DFT results

Calculations on orthorhombic W4Al4Bi3Sb (space group Imm2) with PET-OMat-S (machine-learned potential) yield an average volume per atom of 19 Å³ per atom. With MACE-MPA-0 (machine-learned potential), we obtain for cubic Ba2RuSnO6 (space group Fm-3m) a formation energy per atom of -2.1 eV/atom. With PBE, we obtain for the S_As defect in rhombohedral GaAlNAs (space group R3m) (1 out of 7) a unit-cell parameter a of 3.632 Å, a unit-cell parameter c of 17.91 Å, an average distance from the impurity site to the 4 nearest atoms of 2.375 Å and a relative variation of the volume per atom of -0.525 %. With PET-MAD-S 1.6 (machine-learned potential), we obtain for orthorhombic Rb2CdI3Cl (space group Immm) a GH of 6.39 GPa, a Young's modulus (Voigt–Reuss–Hill average) of 16.90 GPa, a highest Γ-point phonon frequency of the simulation cell of 200.7 1/cm, a Poisson's ratio (Voigt–Reuss–Hill average) of 0.323, a polycrystalline P-wave velocity of 2.456 km/s and a polycrystalline shear wave velocity of 1.256 km/s. Calculations on CrB-type TaB with PBEsol yield a unit-cell parameter a of 3.265 Å, a unit-cell edge length b of 8.654 Å, a unit-cell parameter c of 3.148 Å, a ρ of 14.32 g/cm3, an average nearest-neighbor distance of 2.136 Å and a shortest interatomic contact of 1.887 Å. Experimentally, TaB (Cmcm) has a = 3.28, b = 8.67, c = 3.15 Å (polycrystal, X-ray diffraction, on the paper's own axes) and a density of 14 g/cm³ (ceramic, listed as bulk density). Calculations on monoclinic In2Ga4N3As3 (space group Cm) with r2SCAN yield a formation energy per atom of -0.1 eV/atom. With HSE06@PBE, we obtain for a nanosheet of rhombohedral BiSbSeTe2 (space group R3m) (3 ML) a computed VBM–CBM gap of 0.5 eV. Calculations on rhombohedral Ta3Nb3C4P2 (space group R32) with LDA (remark: doubtful: it includes the strain energy of another functional's geometry) yield a formation energy per atom of -0.2 eV/atom. With r2SCAN, we obtain for the (0001) face of hexagonal diamond (C) (film thickness: 12.5 Å, termination: H) a surface formation energy with respect to the bulk and H2 molecules of -1.022 J/m2. With vdW-DF-cx, we obtain for the Va_Li^{0} defect (6-fold site) in tetragonal NaLi3H8N4 (space group I-4) (32-atom supercell) a cell spin magnetic moment of 1 μB and a largest atomic spin magnetic moment of 0.396 μB. With PBE, we obtain for orthorhombic B3P2N (space group Cmc2_1) a bulk modulus B of 203 GPa. With PBE, we obtain for a neutral N vacancy (site 2 of 2) in β-Si3N4 (space group P63/m) (28-atom cell) an average outward relaxation of the first-neighbor shell around the defect of -0.099 Å and a displacement d_max of the most displaced host atom of 0.201 Å. With PBE0@PBE, we obtain for tetragonal Pb3S2Se (1 1 0) (space group I4/mmm) (film thickness 11.9 Å) a computed lowest direct band-gap energy E_dir of 2.168 eV. With HSE06@PBE, we obtain for Li16TaNbP8O (space group R3) a computed VBM–CBM gap of 2.5 eV. Calculations on rhombohedral LaOF (0001) (film thickness 6.7 Å) with r2SCAN yield an ionization potential of 5.8 eV. Calculations on trigonal LiInTe2 (11-20) (space group P3m1) (film thickness 11.3 Å) with HSE06 yield an ionization potential of 5.9 eV. With LDA, we obtain for the (100) surface of HgZnF4 (space group Cmmm) (3.5 Å film) a CBM depth below vacuum of 6.7 eV. Calculations on monoclinic NiCu6 (1 0 0) (space group C2/m) (film thickness 8.4 Å) with r2SCAN yield a work function φ of 4.5 eV. Calculations on the (100) surface of WGeSi (space group I4mm) (4.9 Å film) with LDA yield a work function φ of 5.0 eV. With PBE, we obtain for the Va_O^{0} defect (next to 3 Cd and 1 Zn) in rhombohedral CdZnO2 (space group R3m) (28-atom supercell) a computed largest energy gap near the Fermi level of 1.392 eV and a computed HOMO-LUMO energy gap ΔEHL of 1.392 eV. Calculations on dhcp Pd (0001) (space group P6_3/mmc) (film thickness 15.8 Å) with optB88-vdW yield an E_surf of 1.6 J/m2. Experiment gives Pd (fcc, Fm-3m) a mean surface energy of 2.1 J/m². Calculations on a (001) film of NiB (about 9 Å thick, with Al for the outermost B) with revPBE yield a density of states within about 0.2 eV of the Fermi energy of 0.431 states/eV per atom. With PBE+D3(BJ), we obtain for rutile SnO2 an average volume per atom of 13 Å³ per atom. When SnO2 (P42/mnm) is measured, the volume is 11.97 Å³/atom (diffraction). With AM05, we obtain for the F_O defect (site 6 of 6) in orthorhombic HfZr3O8 (space group Pmm2) (doped with 6.25% fluorine) a computed largest energy gap near the Fermi level of 4.041 eV and a computed HOMO-LUMO energy gap ΔEHL of 0.000 eV.